r2SCAN meta-GGA gives Cd15Be8PdO24 (13-1) (P1) (remark: may be polar) a surface energy of 0.91 J/m². DD-RSH-CAM with spin-orbit coupling gives Ba6La2Ga4O15 (Cc) a calculated DD-RSH-CAM direct–fundamental gap difference Eg,dir − Eg of 0.00 eV. r2SCAN meta-GGA predicts that τ-Co23B6 has a mean atomic volume of 9.6 A^3/atom. Experiment gives it a volume of 9.87 Å³/atom (diffraction). r2SCAN meta-GGA predicts that Fe3Pd8 (113) (C2/m) has a surface energy of 1.60 J/m². PET-MAD predicts that CaLaCrTiO6 (010) (Pc) has an E_ads(CH4, molecular) (MLIP energies and geometries) of -0.37 eV. r2SCAN meta-GGA predicts that Sr5Nb5O17 (Immm) has a net spin moment of 0.00 μB per atom. r2SCAN meta-GGA predicts that CaTi2Bi2O (P4/mmm) has a density of 7.07 g/cm³, a decomposition energy ΔEd (compound minus competing phases) of 54 meV per atom, an E_coh per atom of 4.44 eV per atom and a total density of states (TDOS) at EF of 0.24 per eV per atom. r2SCAN meta-GGA gives Y2Ir (010) (Pnma) an Ead (intact CH4, r2SCAN) of -0.15 eV. r2SCAN meta-GGA predicts that LaNi4Si (Cmmm) has a bulk modulus B of 148 GPa. r²SCANh gives Mg15ZnW8O40 (Cm) a calculated band gap including spin-orbit coupling of 3.67 eV, a density of 5.54 g/cm³ and a decomposition energy ΔEd (compound minus competing phases) of 78 meV per atom. r²SCAN+rVV10 gives In32P31O (P-43m) a calculated band gap of 0.00 eV. r²SCAN+rVV10 with independent particles and HSE06's gap, at 589 nm gives In3AlO6 (R-3) (gap: HSE06, wavelength: 589, thickness: 500) a n at 589 nm (for ħω < direct Eg) of 1.97 and a birefringence at 589 nm (if below the direct band gap) of 0.015. r2SCAN meta-GGA gives Rb3AgPb4 (Pmmn) a shear modulus of 7 GPa and an elastic modulus (E) of 18 GPa. r2SCAN meta-GGA gives the (301) surface of Zr5Ga3 (I4/mcm) a surface energy of 1.87 J/m². r2SCAN meta-GGA predicts that Mn3FeCo4 (P4/mmm) has a shear modulus of 117 GPa and an elastic modulus (E) of 295 GPa. r2SCAN meta-GGA predicts that YNi7O12 (Im-3) has a mean atomic volume of 9.1 A^3/atom. r2SCAN meta-GGA predicts that Al2SbAs (113) (P-4m2) has a surface energy of 0.80 J/m². r2SCAN meta-GGA predicts that BaAg2CuV2O8 (P-1) has a density of 5.62 g/cm³, a decomposition energy ΔEd (compound minus competing phases) of 13 meV per atom and an E_coh per atom of 5.11 eV per atom. G₀W₀@r²SCAN gives W3MoSe8 (P-6m2) a calculated Eg^QP (G₀W₀) of 1.40 eV. r2SCAN meta-GGA gives Nb3GaSi (221) (Cmmm) a surface energy of 2.37 J/m². r2SCAN meta-GGA predicts that Y8Si11N (Imm2) (spin-paired calculation) has a mean atomic volume of 19.7 A^3/atom. RPBE predicts that Nb3GeC (130) (Cmcm) has an adsorption energy of atomic nitrogen at the GGA-RPBE level of -1.52 eV. revTPSS predicts that θ-CuAl2 has a ΔHf of -0.16 eV per atom. In experiments on it, the formation enthalpy is -9.75 kcal/mol (298 K). HSE06 hybrid DFT predicts that HoTiO3Cl (C2/m) (remark: 4f levels left out) has a calculated lowest direct bandgap of 4.94 eV and a calculated band gap including spin-orbit coupling of 4.89 eV.